{"compound": "LiPbV₂F₉", "space_group": "No. 15", "method": "PBE+U", "atomic volume [Å^3/atom]": 14.0}
{"compound": "Ta₂O₅", "space_group": "No. 55", "measured": "Ta2O5 (Pmmm): volume 12.73 Å³/atom (diffraction)", "method": "SevenNet-0 (machine-learned potential)", "atomic volume [Å^3/atom]": 18.6}
{"compound": "VPtSe4", "space_group": "C2/m", "system": "-1.6% biaxial strain in the (100) plane", "method": "PBE+D3(BJ)", "atomic volume [Å^3/atom]": 19.7}
{"compound": "WSTe", "space_group": "R3m", "system": "+0.5% biaxial strain in the (0001) plane", "method": "optB88-vdW", "atomic volume [Å^3/atom]": 22.4}